Computed values

Crystal; Symmetry; observed; Method; V/N [Å3/atom]
ordered Al1.5In0.5B2Sb3As; Cm; -; r2SCAN+rVV10; 22.6
ordered BaS0.8Te0.2; Immm; -; MACE-MPA-0 (machine-learned potential); 35.8
Pd3Rb2S4; Fddd; -; DFT (PBEsol); 24.2
In3Se4; C2/m; -; rev-vdW-DF2; 25.6
ThNa2P2; P-3m1; -; HSE06 hybrid DFT; 24.4
MgGa2Te4; C2; -; DFT (PBEsol); 31.5
AlKSe2; C2/c; -; AM05; 30.9
Cu2AuPd2; Cmcm; -; HSE06 hybrid DFT; 14.3
Al6Cu; C2/m; -; EAM (force field); 16.0
Rb2Na2Pb4SbAs3; Cm; -; r2SCAN meta-GGA; 33.2
EuI2 (europium(II) iodide); Pnma; volume = 41.82 Å³/atom (293 K, diffraction); PET-OMat-S+D3(BJ) (machine-learned potential); 39.8
SrSbO3; R3; -; MACE-MPA-0+D3(BJ) (machine-learned potential); 15.6